zinc metavanadate (C2) (uniaxially strained by -2% along [100]) was studied in PBEsol (remark: doubtful), where its lattice parameter a equals 9.612 Å, its unit cell dimension b equals 3.588 Å, its cell parameter along the c axis equals 6.728 Å, its distance from zinc to the closest atom in its first coordination shell equals 1.909 Å, its d_max from Zn to its first coordination shell equals 2.026 Å and its average transverse strain equals -0.716 %.
Within HSE06, Li3AcAs2 (P-3m1) is found to have a CBM effective mass of 0.31 m_0.
CH3F2NOS (P-1) ((100) in-plane biaxial strain of +1%) was studied in r2SCAN+D3(BJ), where its theoretical smallest direct gap equals 5.723 eV.
Within HLE17, Mg3ZnSe2Te2 (R3m) is found to have a CBM effective mass of 0.21 m_0.
Within rVV10, C4H6O (C2/c) (remark: without LO-TO splitting) is found to have an ω_max(Γ) of 3051 cm-1.
Zn3STe2 (Imm2) was studied in Stillinger-Weber (force field) (remark: without LO-TO splitting), where its ω_max(Γ) equals 420 cm-1.
paratellurite (tellurium dioxide) ((001) in-plane biaxial strain of +3%) was studied in PBEsol, where its energy at which optical absorption first reaches 10 per micrometre equals 3.031 eV, its power reflection coefficient at 589 nm equals 22.04 %, its optical constant n at 589 nm equals 2.770 and its 589 nm extinction coefficient equals 0.000. Experimentally, unstrained TeO2 (paratellurite, P41212) has a refractive index of 2.41 (single crystal).
Rb4ZrTiBi4 (I222) was studied in LDA (remark: doubtful: it includes the strain energy of another functional's geometry), where its E_form equals -0.29 eV per atom.
ordered SnSe1.5Te0.5 (P-6m2) was studied in r2SCAN+rVV10, where its volume equals 26.2 Å³/atom.
Pb2ZnSeTe2 (I4/mmm) was studied in r2SCAN, where its volume equals 31.3 Å³/atom.
Within vdW-DF, LiCd2InSe4 (I-42m) (+3% biaxial strain in the (001) plane) is found to have a theoretical VBM–CBM gap of 1.23 eV.
Within LDA, ordered MoSe0.25Te1.75 (P3m1) ((0001) in-plane biaxial strain of -1.2%) is found to have a volume of 22.7 Å³/atom.
Within LDA, TiV2NiSi2 (R-3m) is found to have a D(E) averaged from about 0.2 eV below to about 0.2 eV above EF of 1.139 states/eV per atom.
Within PBEsol, LuCr2AlO6 (R3) is found to have an E_form of -2.60 eV per atom.
Within r2SCAN, Ta3Pd2 (I4/mmm) ((100) in-plane biaxial strain of +3%) is found to have a cell parameter along the c axis of 15.95 Å, a ρ of 14.84 g cm⁻³, an average nearest-neighbor distance of 2.748 Å, a distance from palladium to the closest atom in its first coordination shell of 2.715 Å, a d_max from Pd to its first coordination shell of 3.387 Å and a strain along the (100) plane normal of -4.831 %.
Within TM, BiSb5Se6Te3 (P3m1) is found to have a CBM effective mass of 0.16 m_0.
MgCdZn2Se2S2 (Cm) was studied in PET-OMat-S+D3(BJ) (machine-learned potential), where its compression modulus equals 59 GPa.
Within r2SCAN, ordered Cs1.5Na0.5S (P-4m2) is found to have a theoretical VBM–CBM gap of 2.01 eV.
Pb3Sn2HgSe6 (C2/m) was studied in PET-MAD-S 1.6 (machine-learned potential), where its E_form equals -0.50 eV per atom.
Within HSE06, Co3Cu7 (Cm) (remark: doubtful: it includes the strain energy of another functional's geometry) is found to have an E_form of 0.08 eV per atom.
HfIr6Sn (Cmmm) (Cmmm order) was studied in r2SCAN, where its D(E) averaged from about 0.4 eV below to about 0.4 eV above EF equals 0.739 states/eV per atom and its energy per atom referenced to the P4/mmm atomic arrangement equals 25.17 meV/atom.
europium hydride chloride (P4/nmm) (uniaxially strained by +1% along [110]) was studied in r2SCAN, where its magnetic moment equals 2.33 μB per atom.
α-tetrafluoromethane (C2/c) was studied in HSE06+D3, where its theoretical VBM–CBM gap equals 11.81 eV.
Within HSE06, NbRh3B (Pm-3m) is found to have a theoretical VBM–CBM gap of 0.00 eV.
SrMg4Ag5 (P4/mmm) was studied in HSE06, where its volume equals 20.7 Å³/atom.
Within LDA, V2GaC MAX phase is found to have a D(E) averaged from about 0.2 eV below to about 0.2 eV above EF of 0.548 states/eV per atom.
ZnGaSnAs3 (Imm2) was studied in PBEsol, where its compression modulus equals 63 GPa.
ZnCuHf2O6 (R3) was studied in rMS-RPBEl (remark: doubtful: it includes the strain energy of another functional's geometry), where its E_form equals -2.20 eV per atom.
Within HSE06, IrRh6In (P4/mmm) (uniaxially strained by +3% along [001]) is found to have a theoretical VBM–CBM gap of 0.00 eV.
Sr2HgAsSb (Cmc2_1) ((001) in-plane biaxial strain of +1%) was studied in HSE06, where its lattice parameter a equals 4.654 Å, its unit cell dimension b equals 17.16 Å, its cell parameter along the c axis equals 7.932 Å, its ρ equals 6.002 g cm⁻³, its average nearest-neighbor distance equals 2.946 Å and its distance from mercury to the closest atom in its first coordination shell equals 2.777 Å.
Within r2SCAN, vanadium monosulfide (I4_1md) (cell parameters taken from NbS) is found to have an elastic stiffness c13 of 26.40 GPa, an elastic stiffness c33 of 157.1 GPa, an elastic stiffness c44 of 56.30 GPa, a Poisson's ratio νH in the Hill approximation of 0.166, a polycrystalline longitudinal sound velocity of 5.968 km s⁻¹ and a polycrystalline transverse sound velocity of 3.776 km s⁻¹.
Within BEEF-vdW, C5H5Br3GaN (P21/c) is found to have a volume of 18.7 Å³/atom. As measured, it has a volume of 16.45 Å³/atom (123 K, diffraction).